* Cs₂MgH₄ in I4/mmm, tetragonal: DFT-HSE06 calculated band gap Eg 3.99 eV
* Al₂AsSb in P-4m2, tetragonal, +1.2% equibiaxial strain in (001): rSCAN calculated band gap Eg 1.02 eV
* TlCuS in P4/nmm, tetragonal: WC (remark: doubtful: the gap is so narrow that the bands may be crossed or inverted) calculated band gap Eg 0.04 eV
* Al₇As₆Sb in R3m, rhombohedral: DFT-r2SCAN calculated band gap Eg 0.84 eV
* MgO (magnesium oxide) in R3m, rhombohedral: HISS calculated band gap Eg 6.25 eV; vs lab value: MgO (Fm-3m): band gap = 7.8 eV
* Zr₂NbAg in P4/mmm, tetragonal: DFT-HSE06 calculated band gap Eg 0.00 eV
* Ba₃Sc₄O₉ in R-3m, rhombohedral: TASK calculated band gap Eg 4.86 eV
* Ga₃AlP₂Sb₂ in Cmm2, orthorhombic: DFT-PBEsol calculated band gap Eg 0.23 eV
* ZrS₂ (zirconium disulfide) in R-3m, rhombohedral: DD-PBE0 calculated band gap Eg 1.65 eV; vs lab value: ZrS2 (1T octahedral layered, P-3m1): band gap = 1.68 eV
* Hf₂CuIn in P4/mmm, tetragonal: HISS calculated band gap Eg 0.00 eV
* In₅P₂AsSb₂ in I-4m2, tetragonal: DFT-PBEsol calculated band gap Eg 0.00 eV
* PtCu2Al in I-4m2: DFT-HSE06 calculated band gap Eg 0.00 eV
* zinc-blende ZnS, -2% equibiaxial strain in (111): TASK calculated band gap Eg 3.89 eV; vs lab value: unstrained ZnS (zincblende, F-43m): band gap = 3.7 eV (300 K)
* SrAgIn2Ge in I4mm: WC calculated band gap Eg 0.00 eV
* Au2PdZn in P4/mmm: DFT-HSE06 calculated band gap Eg 0.00 eV
* Sc₃HfZr₂P₆ in C2/m, monoclinic: HSEsol calculated band gap Eg 0.00 eV
* MgHgZnCdTe₄ in Cm, monoclinic, -1% equibiaxial strain in (010): DFT-HSE06 calculated band gap Eg 1.40 eV
* Ga₃BSb₄ in R3m, rhombohedral: DFT-HSE06 calculated band gap Eg 0.00 eV
* MgCdGe2As4 in I-4, at 1 GPa: DFT-PBEsol calculated band gap Eg 0.35 eV
* Al₅N₄Sb in R3m, rhombohedral: vdW-DF-cx calculated band gap Eg 0.00 eV
* Zn₃SnTe₄ in I-42m, tetragonal: DFT-HSE06 calculated band gap Eg 0.76 eV
* RuIrGa2 in Fm-3m: DFT-PBEsol calculated band gap Eg 0.00 eV
* Si4S7O in P1: HSEsol calculated band gap Eg 3.56 eV
* InGa₃S₂Te₄ in P1, triclinic: DFT-r2SCAN calculated band gap Eg 1.80 eV